Simulation summary

1. Pd4NiAlP (P4/mmm), Cu on the Pd site (Cu_Pd), site fraction 1/16: r2SCAN+rVV10 DOS near E_F (about ±0.4 eV) 0.263 states/eV per atom
2. LaIrAl3 (I4mm), Zr on the La site (Zr_La), site fraction 1/5: HISS DOS near E_F (about ±0.4 eV) 0.427 states/eV per atom
3. MgMn2Pd5 (C2/m), Zn on the Pd site (Zn_Pd) (next to 2 Mg, 4 Mn and 6 Pd), site fraction 1/20: hybrid DFT (HSE06) (remark: doubtful: it includes the strain energy of another functional's geometry) substitution energy 0.56 eV
4. CaLa2Se4 (P2/m), neutral Ca antisite on the La site (Ca_La) (site 1 of 2), 28-atom host supercell: r2SCAN+D3(BJ)-ATM (remark: doubtful: the moment doesn't fit the electron count, so bands are partly filled on this k-mesh) net μ_spin per cell 0.540 Bohr magnetons, largest local spin magnetic moment μ_spin 0.113 Bohr magnetons
5. ScAlO3 perovskite (Pnma), Co on the Sc site (Co_Sc), site fraction 1/8: WC net μ_spin per cell 4 Bohr magnetons, largest local spin magnetic moment μ_spin 2.887 Bohr magnetons
6. Ti2RhPtGa2 (P-6m2), Nb on the Ti site (Nb_Ti), with 25% niobium: DFT (PBEsol) DOS near E_F (about ±0.4 eV) 0.553 states/eV per atom
7. Zr2AuGe2 (P4/mbm), (100) slab, 6.8 Å thin film: DFT (r2SCAN) average nearest-neighbor distance 2.628 angstrom, vertical distance between the film's topmost and bottommost nuclei 5.484 angstrom, minimum nearest-neighbour distance 2.504 angstrom
8. LaZnSi (Cmcm): hybrid DFT (HSE06) atomic volume 22.6 A^3/atom
9. In5Ga2P3As4 (Cm), neutral As vacancy (site 2 of 4), 42-atom cell: DFT (r2SCAN) average nearest-neighbor outward relaxation at the defect site -0.240 angstrom, largest atomic shift in the host crystal 0.427 angstrom
10. Sc2S3 (P-3m1), two-dimensional (2D) nanosheet, 3L: r2SCAN+D3(BJ) m_e* 0.81 m_0
11. BaCa (R-3m): r2SCAN+SOC DOS near E_F (about ±0.4 eV) 1.399 states/eV per atom
12. CaMgSn2O6 (R3): vdW-DF3-opt2 atomic volume 12.4 A^3/atom
13. Ti5Si (R32), neutral N interstitial, 24-atom cell: DFT (r2SCAN) largest atomic shift in the host crystal 0.248 angstrom
14. Ca2Ni3CuGa4 (P-4m2), neutral Ni vacancy (5-fold site), 30-atom cell: r2SCAN+rVV10 DOS near E_F (about ±0.4 eV) 0.533 states/eV per atom
15. LaGaOS2 (Pbcm): r2SCAN0 theoretical largest E_g near the Fermi energy 4.014 eV, theoretical energy gap between occupied and unoccupied states 4.014 eV; vs lab value: band gap = 3.0 eV (diffuse reflectance)
16. Mo3S5Te, neutral S vacancy (site 4 of 5) in a sheet, 27-atom cell: DFT (PBEsol) (remark: doubtful) E_vac − E_CBM 4.24 eV